Calculated properties

Within r2SCAN meta-GGA, monoclinic Cs2KHS2O8 in C2/m, no. 12 is found to have an enthalpy of formation of -1.9 eV/atom.

cubic Ti4IrRh3As4 in P-43m, no. 215 was studied in r2SCANh, where its calculated E_gap equals 1.7 eV.

orthorhombic Cs2MgPb in Cmcm, no. 63 was studied in HSE06 hybrid DFT, where its calculated E_gap equals 0.4 eV.

monoclinic Ag2Sn2SiGeSe8 in C2, no. 5 (biaxially strained by -3% in the (010) plane) was studied in DFT (PBEsol), where its electronic density of states near the Fermi level (within about 0.4 eV) equals 0.361 states/eV per atom, its strain energy equals 2.112 meV/atom and its half-trace of the in-plane stress tensor (compression negative) equals -0.430 GPa.

monoclinic In2Ga2BAs5 in Cm, no. 8 (ε_[100] = +1%, uniaxial) was studied in r2SCAN meta-GGA, where its strain energy equals 0.912 meV/atom and its tension-positive uniaxial stress equals 1.308 GPa.

Within r2SCAN meta-GGA, tetragonal Ca4Cu8GaGeAs6 in I-42m, no. 121 is found to have a volume per atom of 17 Å^3/atom.

Within rigid-ion Morse (force field), monoclinic BaCaAl4O8 in Pm, no. 6 (biaxially strained by -1.5% in the (100) plane) is found to have a volume per atom of 11 Å^3/atom.

Within HSE06 hybrid DFT, tetragonal Co2NiSn in P4/mmm, no. 123 (constrained to the Co2NiGa lattice) is found to have a lowest zone-center optical phonon frequency (negative if imaginary) of 152.1 cm⁻¹.

Within HSE06 hybrid DFT, CsRb2ReO4 in P-42c is found to have a calculated E_gap of 3.3 eV.

tetragonal Ba5Sn in P4/mmm, no. 123 was studied in DFT (PBEsol), where its lowest zone-center optical phonon frequency (negative if imaginary) equals 27.55 cm⁻¹.

Within r2SCAN meta-GGA, hexagonal LiICl2 in P6_3/mmc, no. 194 (under an applied pressure of 2 GPa) is found to have a CBM effective mass of 0.51 mₑ.

Within r2SCAN+rVV10, tetragonal PbHg4S5 in I4/mmm, no. 139 is found to have a calculated E_gap of 0.0 eV.

monoclinic ZrNbSe3Te in Pm, no. 6 (biaxially strained by -1.5% in the (001) plane) was studied in HSE06 hybrid DFT, where its calculated E_gap equals 0.0 eV.

tetragonal Ti6ZnSn in P4/mmm, no. 123 was studied in DFT (PBEsol), where its electronic density of states near the Fermi level (within about 0.2 eV) equals 1.026 states/eV per atom.

Within DFT (PBEsol), ZrW3CrN5 in R3m (remark: doubtful: the cell's symmetry or starting geometry may have kept it from a lower structure) is found to have a magnetic moment of 0.3 Bohr magnetons per atom.

Within DFT (PBEsol), TiO2(B) in C2/m is found to have a volume per atom of 12 Å^3/atom. When TiO2 (P42/mnm) is measured, the volume is 10.39 Å³/atom (diffraction).

CaReF6 in R-3m was studied in PBEsol+SOC, where its maximum atom-resolved spin moment equals 2.363 μ_B and its maximum absolute site-resolved orbital moment m_orb equals 0.109 μ_B.

Within BEEF-vdW, orthorhombic Hf3NbRu3Co in Amm2, no. 38 is found to have a magnetic moment of 0.2 Bohr magnetons per atom.

Within MACE-MPA-0 (machine-learned potential), monoclinic CrCo2 in Cm, no. 8 is found to have an enthalpy of formation of 0.1 eV/atom.

Within rev-vdW-DF2, monoclinic GaAl3As2P2 in Pm, no. 6 (ε_[010] = -1.5%, uniaxial) is found to have a calculated minimum direct energy gap of 1.454 eV.

Within DFT (PBEsol), hexagonal Ti3Pd2PtIn3 in P-62m, no. 189 (ε_[0001] = +3.6%, uniaxial) (remark: doubtful) is found to have a strain energy of 3.021 meV/atom.

rhombohedral InAl3BAs5 in R3m, no. 160 was studied in mTASK, where its strong-absorption edge at α = 10 × 10⁴ cm⁻¹ equals 2.947 eV, its R(589 nm) equals 24.17 %, its index of refraction at 589 nm equals 2.931, its absorption index k at 589 nm equals 0.093, its index of refraction at 193 nm equals 2.361 and its absorption index k at 193 nm equals 2.665.

Within WC, orthorhombic Lu2SSe2 in Immm, no. 71 is found to have a CBM effective mass of 0.31 mₑ.

Within HSE06 hybrid DFT, monoclinic Cd2HgZnTe4 in Cm, no. 8 is found to have a calculated E_gap of 1.1 eV.